According to PBE+D3(BJ), monoclinic CdTiCl6 (C2, monoclinic) has a Voigt–Reuss–Hill shear modulus of 6.03 GPa, a Young's modulus E in the Hill approximation of 15.73 GPa and an isotropic Poisson ratio (VRH) of 0.305.
At the PBE+D3(BJ) level, the (11-20) surface of wurtzite MgTe (20.5-Å-thick slab) shows an E_vac − E_CBM of 3.2 eV.
According to PBEsol, the (010) surface of monoclinic PtNiGe2 (P21/m, monoclinic) (7.2-Å-thick slab) has a surface energy of 1.6 J/m2.
At the LDA level, a nanosheet of monoclinic ordered InTe0.5Se0.5 (Cm, monoclinic) (2L) shows a me* of 0.13 mₑ.
At the PBEsol level, a neutral vacant N site in willemite-II Si3N4 (28-site supercell) shows a mean outward NN displacement Δr around the defect of -0.063 Å and a maximum host-atom displacement of 0.079 Å.
At the PET-OMat-S (machine-learned potential) level, a sheet of TaNbS4 shows a maximum phonon frequency at Γ (simulation cell) of 381.1 cm⁻¹.
According to PBEsol, the (010) surface of M'-YTaO4 (P2/c) (10.8 Å film) has an E_vac − E_CBM of 3.5 eV.
At the PBEsol level, a Pb atom occupying an Al lattice site in orthorhombic MnFe2Al (Immm, orthorhombic) (+0.75% biaxial strain in the (100) plane (cubic {110}), 1 in 8 substituted) shows a total spin magnetic moment of the cell of 0.901 μ_B and a maximum site-projected spin moment of 2.281 μ_B.
At the SCAN level, orthorhombic Au4In3Sn (Pmm2, orthorhombic) shows a DOS within ~0.4 eV of EF of 0.287 states/eV per atom.
At the PBEsol level, InGaAl2Sb4 (I-42m) shows a theoretical Vickers hardness (Hv, empirical model) of 4.086 GPa, a polycrystalline P-wave velocity of 4.180 km s⁻¹, a vt (polycrystal) of 2.334 km s⁻¹ and a θD^el of 248.1 K.
At the r2SCAN level, a (100)-oriented film of TiIrO4 (film thickness ca. 10 Å, Miller indices {110} in the underlying tetragonal lattice, S substitution at the outermost O positions) shows a DOS within ~0.2 eV of EF of 0.548 states/eV per atom.
According to PBE, tetragonal Bi2O2Te (I4/mmm, tetragonal) has a DOS within ~0.4 eV of EF of 0.078 states/eV per atom.
Experimentally, Cu2GeS3 (Cc) has a formation enthalpy of -213.7 kJ/mol (298 K, EMF). At the r2SCAN level, monoclinic Cu2GeS3 (Cc, monoclinic) (remark: doubtful: it includes the strain energy of another functional's geometry) shows a heat of formation of -0.4 eV/atom.
According to HSE06, Cd3Hg2S4Se (Cm) has a calculated max. energy gap near EF of 0.924 eV and a calculated HOMO-LUMO energy gap ΔEHL of 0.924 eV.
According to optB86b-vdW, the (100) surface of CoPtGeSi (P21) (9.6 Å film) (remark: doubtful: it includes the strain energy of another functional's geometry) has a surface energy of 1.0 J/m2.
At the PBEsol level, the (11-20) surface of In2Bi (P63/mmc) (8.1 Å film) shows an avg. NN distance rNN of 3.134 Å, a slab thickness between the outermost nuclei of 5.388 Å and a closest atom–atom distance of 2.983 Å.
At the HSE06@PBE level, the (110) surface of chalcopyrite MgSnP2 (4.2-Å-thick slab) shows an IP of 6.1 eV.
At the PBE level, hexagonal NbP (P-6m2, hexagonal) (remark: doubtful) shows a DOS within ~0.2 eV of EF of 0.263 states/eV per atom.
According to PBE, W has a DOS within ~0.2 eV of EF of 0.448 states/eV per atom and an average band velocity magnitude at EF of 8.004 10⁵ m/s.
At the PBEsol level, a P atom occupying an O lattice site (site 1 of 3) in orthorhombic MoSn3O8 (Cmmm, orthorhombic) (with 3.12% phosphorus) shows a lattice constant a of 6.771 Å, a b of 6.736 Å, a unit-cell parameter c of 6.510 Å, a mean distance between the dopant and its 3 nearest neighbours of 2.411 Å and a relative change in mean atomic volume of 2.703 %.
At the BLYP level, a Ni atom occupying a Li lattice site (site 1 of 2) in rhombohedral ordered LiTa0.5Nb0.5O3 (R3, rhombohedral) (site fraction 1/8) shows a calculated max. energy gap near EF of 1.235 eV and a calculated HOMO-LUMO energy gap ΔEHL of 0.000 eV.
Experiment gives bulk TiO2 (anatase, I41/amd) a smallest direct gap of 3.98 eV (experiment quoted from earlier work). According to PBE, the (001) surface of orthorhombic TiO2 (Pnma, orthorhombic) (9.0-Å-thick slab) has a calculated smallest direct gap of 2.694 eV.
According to PBEsol, the (001) surface of In (I4/mmm) (6.8 Å film) (remark: doubtful: the k-mesh, or the interpolation on it, may be too coarse) has a DOS within ~0.2 eV of EF of 0.425 states/eV per atom.
In the lab, the (10-10) surface of ZnO (P63mc) shows an ionisation energy of 8 eV ((10-10) face). According to LDA, the (10-10) surface of ZnO (5.6-Å-thick slab) has an IP of 6.2 eV.